r2SCAN meta-GGA gives Mg1 N4 Zr3 (No. 221) a density ρ of 6.29 g/cc, a signed distance to the hull of all other phases (positive above) of -19 meV per atom, an E_coh of 6.55 eV/atom and a DOS at the Fermi level of 0.16 per eV per atom.
r2SCAN+rVV10 gives Bi3 Nd10 Te3 (No. 189) a density ρ of 8.32 g/cc, a signed distance to the hull of all other phases (positive above) of 3 meV per atom and a DOS at the Fermi level of 0.54 per eV per atom.
r2SCAN meta-GGA predicts that Au1 C8 Hf15 N8 (No. 1) has a density ρ of 13.08 g/cc, a signed distance to the hull of all other phases (positive above) of 127 meV per atom, an E_coh of 7.56 eV/atom and a DOS at the Fermi level of 0.19 per eV per atom.
r2SCAN+rVV10 predicts that BiIn2Te3 (Immm) has a density ρ of 7.23 g/cc, a signed distance to the hull of all other phases (positive above) of 59 meV per atom, an E_coh of 2.87 eV/atom and a DOS at the Fermi level of 0.46 per eV per atom.
r2SCAN meta-GGA gives Ga1 Li3 Rh2 (No. 70) a density ρ of 6.26 g/cc, a signed distance to the hull of all other phases (positive above) of 45 meV per atom, an E_coh of 3.43 eV/atom and a DOS at the Fermi level of 0.34 per eV per atom.
r2SCAN meta-GGA predicts that double perovskite La₂ZnTiO₆ has a density ρ of 6.54 g/cc, a signed distance to the hull of all other phases (positive above) of -2 meV per atom and an E_coh of 6.37 eV/atom.
r2SCAN+rVV10 gives Cu1 In3 P2 Te2 (No. 115) a density ρ of 5.46 g/cc, a signed distance to the hull of all other phases (positive above) of 12 meV per atom and an E_coh of 3.35 eV/atom.
As measured, Ag1 Ge2 Na5 S7 (monoclinic) has a density of 2.912 g/cm³ (calculated from lattice parameters). r2SCAN meta-GGA gives Ag1 Ge2 Na5 S7 (No. 15) a density ρ of 2.94 g/cc, a signed distance to the hull of all other phases (positive above) of -5 meV per atom and an E_coh of 3.41 eV/atom.
r2SCAN meta-GGA gives GaSiSe (R-3m) a density ρ of 4.09 g/cc, a signed distance to the hull of all other phases (positive above) of 3 meV per atom and an E_coh of 3.80 eV/atom.
r2SCAN+rVV10 gives In1 Ta3 (No. 129) a density ρ of 14.34 g/cc, a signed distance to the hull of all other phases (positive above) of 93 meV per atom, an E_coh of 6.83 eV/atom and a DOS at the Fermi level of 0.78 per eV per atom.
r2SCAN meta-GGA predicts that Bi1 Ti3 (No. 63) has a density ρ of 7.78 g/cc, a signed distance to the hull of all other phases (positive above) of 38 meV per atom, an E_coh of 4.24 eV/atom and a DOS at the Fermi level of 0.89 per eV per atom.
r2SCAN meta-GGA predicts that Cu2 Pd1 Ti1 (No. 59) has a density ρ of 8.72 g/cc, a signed distance to the hull of all other phases (positive above) of 33 meV per atom, an E_coh of 4.45 eV/atom and a DOS at the Fermi level of 0.59 per eV per atom.
r2SCAN meta-GGA gives η-carbide Mo₃Co₃C a density ρ of 9.38 g/cc, a signed distance to the hull of all other phases (positive above) of 60 meV per atom, an E_coh of 5.52 eV/atom and a DOS at the Fermi level of 0.91 per eV per atom.
r2SCAN meta-GGA gives Co5 Mg1 Y12 (No. 71) a density ρ of 5.05 g/cc, a signed distance to the hull of all other phases (positive above) of 7 meV per atom, an E_coh of 4.23 eV/atom and a DOS at the Fermi level of 0.76 per eV per atom.
r2SCAN+U predicts that Li5 Ni3 O10 Sn2 (No. 1) has a density ρ of 5.36 g/cc and a signed distance to the hull of all other phases (positive above) of 15 meV per atom.
r2SCAN meta-GGA predicts that Ba3 Bi2 O9 Ru1 (No. 2) has a density ρ of 7.59 g/cc, a signed distance to the hull of all other phases (positive above) of 2 meV per atom and an E_coh of 4.86 eV/atom.
r2SCAN meta-GGA predicts that Al1 La1 O6 Te1 (No. 163) has a density ρ of 5.54 g/cc, a signed distance to the hull of all other phases (positive above) of -25 meV per atom and an E_coh of 5.57 eV/atom.
r2SCAN meta-GGA predicts that Co1 Nb4 Si1 (No. 124) has a density ρ of 7.97 g/cc, a signed distance to the hull of all other phases (positive above) of 25 meV per atom, an E_coh of 6.20 eV/atom and a DOS at the Fermi level of 0.87 per eV per atom.
r2SCAN meta-GGA predicts that Co2 In1 Zr2 (No. 127) has a density ρ of 7.91 g/cc, a signed distance to the hull of all other phases (positive above) of 0 meV per atom, an E_coh of 4.98 eV/atom and a DOS at the Fermi level of 0.73 per eV per atom.
r2SCAN+rVV10 gives BiSbTeSe2 (R3m) a density ρ of 6.83 g/cc, a signed distance to the hull of all other phases (positive above) of -3 meV per atom and an E_coh of 2.97 eV/atom.
r2SCAN+rVV10 gives Al2 C1 Lu6 (No. 123) a density ρ of 9.14 g/cc, a signed distance to the hull of all other phases (positive above) of 34 meV per atom, an E_coh of 5.15 eV/atom and a DOS at the Fermi level of 0.61 per eV per atom.
As measured, MgS (Fm-3m) has a density of 2.68 g/cm³ (pycnometry) and a cohesive energy of 4.04 eV per atom (with the zero-point energy taken out). r2SCAN+rVV10 predicts that zincblende MgS has a density ρ of 2.08 g/cc, a signed distance to the hull of all other phases (positive above) of 58 meV per atom and an E_coh of 4.09 eV/atom.
r2SCAN+rVV10 predicts that Co1 O4 Ta1 (No. 12) (ISPIN = 1) has a density ρ of 7.24 g/cc and an E_coh of 6.45 eV/atom.
Measurements on SrSnO3 (Pnma) find a density of 6.434 g/cm³ (perovskite, from unit-cell volume). r2SCAN meta-GGA gives orthorhombic SrSnO₃ (No. 62) a density ρ of 6.37 g/cc, a signed distance to the hull of all other phases (positive above) of -39 meV per atom and an E_coh of 5.20 eV/atom.
r2SCAN meta-GGA gives Ge6 Hf4 Os7 (No. 229) a density ρ of 15.33 g/cc, a signed distance to the hull of all other phases (positive above) of -7 meV per atom and an E_coh of 6.69 eV/atom.
When GaSb (F-43m) is measured, the density is 5.6137 g/cm³ (single crystal, 298 K) and the cohesive energy is 139 kcal/mol, or 3.01 eV per atom (four-coordinate structure). r2SCAN+rVV10 gives GaSb (P4/nmm) a density ρ of 6.17 g/cc, a signed distance to the hull of all other phases (positive above) of 239 meV per atom, an E_coh of 2.88 eV/atom and a DOS at the Fermi level of 0.27 per eV per atom.
In experiments on MnSb2S4 (Pnma), the density is 4.512 g/cm³ (single crystal, 295 K, X-ray density, single-crystal X-ray diffraction). r2SCAN+rVV10 predicts that clerite (MnSb₂S₄) has a density ρ of 4.53 g/cc, a signed distance to the hull of all other phases (positive above) of 1 meV per atom and an E_coh of 3.59 eV/atom.
r2SCAN+rVV10 gives Ac4 Te3 Tl1 (No. 139) a density ρ of 8.18 g/cc, a signed distance to the hull of all other phases (positive above) of -11 meV per atom, an E_coh of 4.66 eV/atom and a DOS at the Fermi level of 0.31 per eV per atom.
r2SCAN+rVV10 gives Cu2HgGeTe2S2 (C2) a density ρ of 6.33 g/cc, a signed distance to the hull of all other phases (positive above) of 55 meV per atom and an E_coh of 3.26 eV/atom.
DFT (PBEsol) gives Al2 C2 Nb1 Ti3 (No. 156) a density ρ of 4.74 g/cc, a signed distance to the hull of all other phases (positive above) of -12 meV per atom and a DOS at the Fermi level of 0.34 per eV per atom.
r2SCAN meta-GGA gives N3 Nb4 O1 (No. 139) a density ρ of 8.24 g/cc, an E_coh of 6.56 eV/atom and a DOS at the Fermi level of 0.477 per eV per atom.
Experiment gives Cu2Pd3Se4 (P21/c) a density of 8.02 g/cm³ (jagueite, natural, slightly Ag-bearing, X-ray density). r2SCAN meta-GGA predicts that jagüéite (Cu₂Pd₃Se₄) has a density ρ of 7.91 g/cc, a signed distance to the hull of all other phases (positive above) of 26 meV per atom, an E_coh of 3.64 eV/atom and a DOS at the Fermi level of 0.15 per eV per atom.